Calculated properties

formula  space group  system  method  remark  cell volume per atom [Å^3/atom]  measured
MoO2  I41/amd  -  r²SCAN+D3(BJ)  -  13  MoO2 (P21/c): volume 10.83 Å³/atom (diffraction)
Ni3CuIn2  P-6m2  at 12 GPa  SevenNet-0 (machine-learned potential)  -  13  -
Al2PAs  R3m  -3.6% biaxial strain in the (11-20) plane  PBEsol  -  21  -
Pt2ReGa  Fm-3m  -  WC  -  15  -
ordered MgS0.5Se0.5  R3m  -  PBEsol  -  24  -
CuCo2AlO4  C2/m  -2% biaxial strain in the (001) plane  PBE  -  10  -
Ta2MoHg  Fm-3m  -  r²SCAN+SOC  -  18  -
Zn6GaAl3O12  Cm  -2% uniaxial strain along [001]  PBE  -  11  -
TiTaCo2Si2  P21/m  -  PBEsol  -  13  -
chalcopyrite CuGaSe2  -  -  SevenNet-l3i5+D3(BJ) (machine-learned potential)  -  22  volume 21.76 Å³/atom (293 K, diffraction)
YSc5GaN7  Cm  -  PBEsol  -  11  -
antifluorite Mg2Sn  -  -  PET-OMat-S (machine-learned potential)  -  26  volume 25.73 Å³/atom (diffraction)
CoCu  Pm-3m  -  MEAM (force field)  -  12  -
ZrTi3N4  Cmmm  -  PBE  -  10  -
CoFe  Pm-3m  -  optB86b-vdW  doubtful  10  volume 11.66 Å³/atom (diffraction)
PbSrTi2O6  Pmm2  -  PBE  -  14  -
ordered PbZr0.5Ti0.5O3  Amm2  -2.25% biaxial strain in the (001) plane  PBE  -  15  -
rock-salt HfC  Fm-3m  +1% uniaxial strain along [001]  PBEsol  -  12  -
HfW2VN2  P4mm  at 2 GPa  LDA  -  12  -
NiHgF3  Pm-3m  spins alternating (111) planes  PBEsol  -  13  -
Ba2Cd2BiAsF2  P4mm  +1% biaxial strain in the (001) plane  PET-MAD-S 1.6+D3(BJ) (machine-learned potential)  -  25  -
ordered W0.5Mo0.5S1.5Se0.5  P3m1  -4.5% uniaxial strain along [0001]  GFN1-xTB (tight binding)  doubtful: it relaxed to a cell whose proportions differ from the given one's by over 8%  17  -
TiSiC2  P3m1  -  SevenNet-0 (machine-learned potential)  -  12  -
PtInAl  F-43m  +1.2% biaxial strain in the (001) plane  r2SCAN  -  20  -